{"compound": "MnCuAl", "space_group": "#129", "method": "optB88-vdW", "remark": "doubtful: it includes the strain energy of another functional's geometry", "energy of formation [eV/atom]": -0.22}
{"compound": "InCdF3", "space_group": "Pm-3m", "system": "on the lattice of InZnF3", "method": "DFT-PBEsol", "theoretical band gap [eV]": 2.76}
{"compound": "NaCd₂AlS₄", "space_group": "#121", "system": "in the AgCd₂AlS₄ lattice", "method": "DFT-r2SCAN", "lowest optical phonon at the zone centre (negative if imaginary) [cm⁻¹]": 61.99, "mean electronic relative permittivity": 4.523, "long-wavelength refractive index (mean over directions)": 2.127, "birefringence (extraordinary less ordinary index)": 0.017}
{"compound": "Tl₂H₂I₃Br", "space_group": "#42", "method": "DFT-PBEsol", "hole mass (harmonic mean over directions) [m_e]": 0.412, "shear modulus (Hill average) [GPa]": 6.51, "Young's modulus (Hill average) [GPa]": 17.14, "highest zone-centre vibration of the computed cell [cm⁻¹]": 1127, "energy of mixing from TlHBr2 and TlHI2 in the I4/mcm structure [meV/atom]": 3.168, "Poisson's ratio (Hill average)": 0.317}
{"compound": "In₂BNP₂", "space_group": "#8", "system": "uniaxially strained by -0.75% along [001]", "method": "DFT-PBEsol", "lowest optical phonon at the zone centre (negative if imaginary) [cm⁻¹]": 66.83}
{"compound": "CaAl2Si2-type BaCd₂As₂", "method": "r²SCANh", "theoretical band gap [eV]": 1.14, "experiment": "band gap 0.73 eV (powder, photoluminescence)"}
{"compound": "Ti₃GaC", "space_group": "#63", "system": "uniaxially strained by -2.4% along [001]", "method": "MACE-MPA-0 (machine-learned potential)", "lowest optical phonon at the zone centre (negative if imaginary) [cm⁻¹]": 116.5}
{"compound": "PbCdSn2Sb4", "space_group": "I-4", "system": "+1.6% biaxial strain in the (001) plane", "method": "DFT-r2SCAN", "lattice constant a [Å]": 6.926, "lattice constant c [Å]": 12.74, "density [g/cm³]": 5.672, "mean distance to the nearest neighbour [Å]": 2.884, "shortest distance from Cd to its first shell of neighbours [Å]": 2.891, "longest distance from Cd to its first shell of neighbours [Å]": 2.891}
{"compound": "In₂Ga₃As₂Sb₃", "space_group": "#160", "method": "DFT-HSE06", "energy of formation [eV/atom]": -0.26}
{"compound": "Sn₂GeSiAs₄", "space_group": "#121", "method": "DFT-r2SCAN", "lowest optical phonon at the zone centre (negative if imaginary) [cm⁻¹]": 54.29}
{"compound": "ScHfN", "space_group": "P-6m2", "method": "HISS+SOC", "volume [Å³/atom]": 15.4}
{"compound": "Ba₃P₂O₂Se₆", "space_group": "#164", "system": "(0001) biaxial strain, ε = +1.5%", "method": "v2-sregTM", "theoretical band gap [eV]": 1.26}
{"compound": "CuAlS2", "space_group": "P-4m2", "method": "N12-SX", "theoretical smallest direct gap [eV]": 2.941, "experiment": "CuAlS2 (chalcopyrite, I-42d): band gap 3.5 eV (direct)"}
{"compound": "Cr₄AlInB₄", "space_group": "#12", "method": "DFT (LDA)", "volume [Å³/atom]": 9.7}
{"compound": "NbGaN2", "space_group": "P3m1", "method": "DFT-PBEsol", "density of states within about 0.2 eV of the Fermi level [states/eV per atom]": 0.397, "mean Fermi velocity [10⁵ m/s]": 3.800, "shear modulus (Hill average) [GPa]": 60.54, "Young's modulus (Hill average) [GPa]": 164.3, "elastic constant C11 [GPa]": 284.4, "elastic constant C12 [GPa]": 131.7}
{"compound": "Tl₂LiAgThO₄", "space_group": "#8", "method": "DFT (LDA)", "remark": "doubtful: it includes the strain energy of another functional's geometry", "energy of formation [eV/atom]": -1.91}